{"compound": "AgGaS2", "space_group": "P3m1", "method": "vdW-DF3-opt1", "volume [Å³/atom]": 19, "lab value": "AgGaS2 (I-42d): volume 21.30 Å³/atom (diffraction)"}